Calculated properties

[PBEsol+SOC] Mg5Ni3O8 in No. 166, spins parallel: maximum local spin moment = 1.527 μ_B, largest orbital moment magnitude on any atom = 0.135 μ_B
[DFT-r2SCAN] ScVNO in No. 123: maximum local spin moment = 2.326 μ_B
[DFT-HSE06] NiTiO3 (nickel titanium trioxide) in No. 155, -1.5% biaxial strain in the (0001) plane (remark: not the ground state): maximum local spin moment = 1.692 μ_B [experiment: unstrained NiTiO3 (R-3): ordered moment = 2.25 μB (for Ni)]
[DFT-PBEsol] UGeO4 in I41/amd: maximum local spin moment = 1.624 μ_B
[DFT (LDA)] Mn2GeCl6 in No. 12, spins parallel: maximum local spin moment = 4.458 μ_B
[DFT-r2SCAN] post-perovskite manganese metagermanate (remark: not the ground state): maximum local spin moment = 4.543 μ_B [experiment: MnGeO3 (orthopyroxene (enstatite type), Pbca): ordered moment = 4.27 μB (for Mn, 4.2 K, first Mn sublattice, neutron diffraction)]
[DFT-HSE06] C10H24N2NiO6 in No. 5, at 3 GPa: maximum local spin moment = 1.733 μ_B
[DFT-HSE06] MnSn2TaO8 in No. 71: maximum local spin moment = 3.531 μ_B
[DFT-r2SCAN] Ca2RuSbO6 in C2/m, on the lattice of Ca2RuBiO6: maximum local spin moment = 0.839 μ_B
[DFT-PBEsol] rhombohedral lanthanum orthochromite: maximum local spin moment = 2.529 μ_B [experiment: LaCrO3 (Pnma): ordered moment = 2.45 μB (for Cr, 4.2 K)]
[DFT-PBEsol] V3PO7 in No. 160, spins parallel: maximum local spin moment = 1.879 μ_B
[DFT-HSE06] FeTl2 in No. 141: maximum local spin moment = 3.126 μ_B
[DFT-HSE06] Na2FeGeS4 in No. 5, spins 120° spiral: maximum local spin moment = 3.452 μ_B, energy difference E − E(ferromagnetic start) = -1.022 meV per Fe atom
[DFT-HSE06] Ca2NiO4 in I4/mmm, spins alternating (101) planes (remark: doubtful: the run may have ended in a false, metastable or unconverged electronic or spin state): maximum local spin moment = 0.022 μ_B
[DD-r2SCANH] C8H28F6N2O4V2 in No. 2, at 2 GPa: maximum local spin moment = 1.097 μ_B
[DFT (LDA)] HfZrMoTiO8 in No. 16: maximum local spin moment = 0.922 μ_B
[DFT-r2SCAN] MnO in P63mc, on the lattice of CdO: maximum local spin moment = 4.557 μ_B [experiment: unstrained MnO (Fm-3m): ordered moment = 4.58 μB (for Mn)]
[DFT-HSE06] SrMnIn3 in Pm-3m: maximum local spin moment = 3.693 μ_B
[DFT-r2SCAN] GdOCl (gadolinium oxide chloride) in No. 129, -1.5% uniaxial strain along [001]: maximum local spin moment = 6.754 μ_B, strain energy per atom = 0.837 meV/atom, uniaxial stress (tension positive) = -0.904 GPa
[DFT-r2SCAN] SrMnO3 (strontium manganese trioxide) in No. 167 (remark: not the ground state): maximum local spin moment = 2.578 μ_B [experiment: SrMnO3 (cubic perovskite, Pm-3m): ordered moment = 2.6 μB (for Mn)]
[DFT-PBEsol] CdMnSe2 in No. 8, +1.6% biaxial strain in the (001) plane, other dimensions held: maximum local spin moment = 4.184 μ_B, strain energy per atom = 4.558 meV/atom, average of the two in-plane principal stresses (tension taken as positive) = 1.768 GPa
[rev-vdW-DF2] FeWO4Cl in No. 59, spins up-up-down-down: maximum local spin moment = 3.886 μ_B, energy difference E − E(ferromagnetic start) = -16.91 meV per Fe atom
[AK13] K2BaIrO4 in No. 119, -1% biaxial strain in the (001) plane: maximum local spin moment = 1.745 μ_B
[rVV10] C20H14MnS10 in No. 2: maximum local spin moment = 3.212 μ_B